Calculated properties

According to r²SCAN+rVV10, a (102)-oriented Hg2SeS surface (space group P-4m2) has a γ_surf of 0.31 J/m^2.
According to r²SCAN, NdTh2As3 (space group Immm) has a resistivity ρ at 300 K of 16.9 μΩ-cm.
According to r²SCAN, a (10-14)-oriented rhombohedral MoB2 surface has a γ_surf of 2.40 J/m^2.
According to r²SCAN, a (110)-oriented Dy11Ni4In9 surface (space group Cmmm) (nonmagnetic calculation) has a γ_surf of 1.11 J/m^2.
In the lab, LaPd2Al3 (P6/mmm) shows a volume of 18.51 Å³/atom (diffraction). According to r²SCAN, LaPd2Al3 (space group P6/mmm) has a V/N of 18.6 A^3/atom.
At the r²SCAN level, Mg4ZnSe5 (space group Cmc21) shows a modulus of elasticity in shear of 19 GPa and a modulus of elasticity in tension of 51 GPa.
According to PET-MAD, anharmonic (SCPH), static frequency at 300 K, on a structure that the potential relaxed and DFT didn't, CaBi4S7 (space group Cm) (temperature: 300) has a static ω(Γ) of the lowest optical branch at T = 300 K (SCPH, MLIP) of 17 cm^-1.
At the r²SCAN level, Cd4BeTe5 (space group I-4) shows a LTC in the direction of easiest heat flow at 300 K from the phonon Boltzmann equation at the r2SCAN level of 4.05 W/(m·K).
At the r²SCAN level, Ag2GaBO4 (space group I-4) shows a ρ_calc of 6.65 g/cm3, a decomposition energy ΔE_d (compound minus competing phases) of 77 meV atom⁻¹ and an E_coh of 4.74 eV atom⁻¹.
According to r²SCAN, HfTeO5 (space group P21/c) has a magnetic moment of 0.00 μ_B/atom.
According to r²SCAN's bands fitted to HSE06's (with spin-orbit coupling), Ag2AlBSe4 (space group I-4) has an E_g used (HSE06+SOC) of 2.35 eV.
At the r²SCAN+rVV10 level, ZnGa2TeSe3 (space group P2/m) shows a V/N of 25.0 A^3/atom.